Calculated properties

PBE+D3 gives L12 Mn3Ir in Pm-3m a total magnetic moment per atom of 0.33 μ_B/atom. r2SCAN+D4 gives braunite Mn7SiO12 a bulk modulus B of 190 GPa. rVV10 predicts that rhombohedral BiI3 in R-3 has a lattice parameter a of 7.622 Å and a c lattice constant of 20.669 Å. Experimentally, BiI3 (R-3) has a = 7.525, c = 20.703 Å (trigonal layered). HSE06+D3 gives orthorhombic K3SbS4 (remark: the highest polar mode's) a zone-centre transverse optical phonon frequency of 391 cm⁻¹. MS2 gives Ir2S3 in Pbcn a lattice parameter a of 8.462 Å, a b-axis length of 6.011 Å and a c lattice constant of 6.148 Å. MS2 gives perovskite KNiF3 in Pm-3m an elastic stiffness constant C33 of 170 GPa, an elastic stiffness constant C44 of 38.5 GPa and an elastic stiffness constant C66 of 38.5 GPa. RPBE gives CuAs2O4 in P42/mbc (remark: it relaxed far from the starting structure) an elastic stiffness constant C33 of 93.0 GPa, an elastic stiffness constant C44 of 0.7 GPa and an elastic stiffness constant C66 of 1.7 GPa. r2SCAN predicts that ScCl3 in R-3 has a cohesive energy of 4.43 eV/atom. In the lab, ScCl3 (R-3) shows a cohesive energy of 4.45 eV per atom (heats of formation). vdW-DF2 gives BaSn2S5 in Pccn a lattice parameter a of 6.930 Å, a b-axis length of 11.100 Å and a c lattice constant of 11.743 Å. In the lab, BaSn2S5 (Pccn) shows a = 6.674, b = 10.607, c = 11.394 Å (293 K, diffraction, on the paper's own axes). r2SCAN predicts that NbN in Fm-3m has a ΔE_f of -1.10 eV/atom. When NbN (phase not stated) is measured, the formation enthalpy is -56.2 kcal/mol (298 K). r2SCAN gives zircon-type YAsO4 in I41/amd a volume per atom of 13.1 Å³/atom. As measured, it has a volume of 12.40 Å³/atom (diffraction). mTASK predicts that PrLuSe3 in Cmcm (on the r2SCAN+rVV10 structure) (remark: 4f levels left out) has a calculated min. direct gap of 2.00 eV. HSEsol gives NaSb in P2_1/c a calculated min. direct gap of 1.11 eV. When NaSb (P21/c) is measured, the band gap is 0.82 eV. revPBE+D3 gives AgPd(IO3)3 in P-1 a calculated min. direct gap of 1.59 eV. vdW-DF2 gives TaMn2 in P6_3/mmc (remark: in its own antiferromagnetic order) a total magnetic moment per atom of 0.00 μ_B/atom. r2SCANh gives TlTaS3 in Pnma a calculated energy gap of 1.22 eV. Experiment gives TlTaS3 (Pnma) a band gap of 0.78 eV (chain structure of edge-sharing double octahedra, powder, optical measurement).